DFT results

Compound, Space group, Case, Theory, Remark, Result, expt.
ordered CdS0.25Se0.375Te0.375, #6, -, PET-MAD-S 1.6 (machine-learned potential), -, shear modulus (Hill average) 13.71 GPa; Young's modulus (Hill average) 37.35 GPa; Poisson's ratio (Hill average) 0.362; longitudinal speed of sound in a polycrystal 3.417 km/s; transverse speed of sound in a polycrystal 1.587 km/s; elastic Debye temperature 170.9 K, -
InN, #216, -, LDA, -, shear modulus (Hill average) 54.82 GPa; Young's modulus (Hill average) 146.5 GPa; elastic constant C11 187.0 GPa; elastic constant C12 129.5 GPa; elastic constant C44 84.34 GPa; Poisson's ratio (Hill average) 0.336, -
Co2RuSi6, #164, -, PET-OMat-S (machine-learned potential), -, shear modulus (Hill average) 52.87 GPa; Young's modulus (Hill average) 142.2 GPa; elastic constant C11 211.7 GPa; elastic constant C12 103.4 GPa; elastic constant C13 131.5 GPa; elastic constant C33 228.3 GPa, -
Ga2CS, #160, -, PET-OMat-S (machine-learned potential), -, shear modulus (Hill average) 52.75 GPa; Young's modulus (Hill average) 130.0 GPa; elastic constant C11 196.2 GPa; elastic constant C12 52.21 GPa; elastic constant C13 29.36 GPa; elastic constant C33 131.9 GPa, -
Cu2GaScO4, #164, -, GGA-PBEsol, -, shear modulus (Hill average) 50.15 GPa; Young's modulus (Hill average) 135.7 GPa; elastic constant C11 215.5 GPa; elastic constant C12 80.62 GPa; elastic constant C13 108.9 GPa, -
ordered Sn0.5Si0.5O2, #4, -, rigid-ion Morse (force field), doubtful: it relaxed to a cell whose proportions differ from the given one's by over 8%, shear modulus (Hill average) 30.23 GPa; Young's modulus (Hill average) 63.00 GPa; Poisson's ratio (Hill average) 0.042; longitudinal speed of sound in a polycrystal 3.966 km/s; transverse speed of sound in a polycrystal 2.742 km/s; elastic Debye temperature 364.1 K, -
TlSbS3, #62, -, MACE-MPA-0 (machine-learned potential), -, shear modulus (Hill average) 8.60 GPa; Young's modulus (Hill average) 22.32 GPa; Poisson's ratio (Hill average) 0.297; longitudinal speed of sound in a polycrystal 2.323 km/s; transverse speed of sound in a polycrystal 1.249 km/s; elastic Debye temperature 141.2 K, -
ordered PbZr0.5Ti0.5O3, #38, -, MACE-MPA-0 (machine-learned potential), -, shear modulus (Hill average) 25.22 GPa; Young's modulus (Hill average) 67.00 GPa; Poisson's ratio (Hill average) 0.328; longitudinal speed of sound in a polycrystal 3.689 km/s; transverse speed of sound in a polycrystal 1.865 km/s; elastic Debye temperature 253.1 K, "PbZr0.5Ti0.5O3 (alloy): shear modulus 30 GPa (ceramic, sample possibly porous)"
Sr3BPO3, #194, on the lattice of Ba3BPO3, GGA-PBEsol, -, shear modulus (Hill average) 24.46 GPa; Young's modulus (Hill average) 58.16 GPa; elastic constant C11 75.88 GPa; elastic constant C12 24.42 GPa; elastic constant C13 10.21 GPa, -
Sn7Se6Te, #12, -, PET-OMat-S (machine-learned potential), -, shear modulus (Hill average) 21.39 GPa; Young's modulus (Hill average) 55.08 GPa; Poisson's ratio (Hill average) 0.287; longitudinal speed of sound in a polycrystal 3.466 km/s; transverse speed of sound in a polycrystal 1.893 km/s; elastic Debye temperature 205.9 K, -
ordered Ba0.5Sr0.5F2, #129, -, PET-MAD-S 1.6 (machine-learned potential), -, shear modulus (Hill average) 31.14 GPa; Young's modulus (Hill average) 80.80 GPa; elastic constant C11 104.6 GPa; elastic constant C12 45.36 GPa; elastic constant C13 46.41 GPa; elastic constant C33 113.2 GPa, -
Zr, Fm-3m, -, ADP (force field), -, shear modulus (Hill average) 25.32 GPa; Young's modulus (Hill average) 71.14 GPa; elastic constant C11 127.3 GPa; elastic constant C12 123.5 GPa; elastic constant C44 75.58 GPa; Poisson's ratio (Hill average) 0.405, "Zr (P63/mmc): Young's modulus 95 GPa (293 K); Zr (hcp, P63/mmc): Poisson's ratio 0.33 (polycrystal, 97.6% purity, textured); Zr (hexagonal, P63/mmc): shear modulus 33 GPa"
cubic VN, -, -, r²SCAN, doubtful: two programs disagree under PBEsol, shear modulus (Hill average) 175.8 GPa; Young's modulus (Hill average) 449.2 GPa; elastic constant C11 653.2 GPa; Poisson's ratio (Hill average) 0.278; longitudinal speed of sound in a polycrystal 9.569 km/s; transverse speed of sound in a polycrystal 5.311 km/s, "shear modulus 159 GPa (isotropic average), Young's modulus 357 GPa (NaCl type); VN (Fm-3m): C11 533 GPa (film, line-focus acoustic microscopy), Poisson's ratio 0.256 (film, VRH average of measured elastic constants)"
wurtzite InSb, #186, -, LDA, doubtful, shear modulus (Hill average) 20.42 GPa; Young's modulus (Hill average) 53.53 GPa; elastic constant C11 76.20 GPa; elastic constant C12 38.07 GPa; elastic constant C13 26.04 GPa; elastic constant C33 91.16 GPa, "InSb (F-43m): shear modulus 22.1 GPa (isotropic average of measured elastic constants); InSb (zincblende, F-43m): Young's modulus 61.9 GPa (isotropic polycrystal average)"
TaNiSi4, #166, -, MACE-MPA-0 (machine-learned potential), -, shear modulus (Hill average) 59.94 GPa; Young's modulus (Hill average) 157.6 GPa; elastic constant C11 178.6 GPa; elastic constant C12 105.1 GPa; elastic constant C13 105.3 GPa; elastic constant C33 333.4 GPa, -
NbWAl10, #149, -, MACE-MPA-0 (machine-learned potential), -, shear modulus (Hill average) 79.33 GPa; Young's modulus (Hill average) 200.8 GPa; elastic constant C11 237.8 GPa; elastic constant C12 92.26 GPa; elastic constant C13 85.57 GPa; elastic constant C33 286.5 GPa, -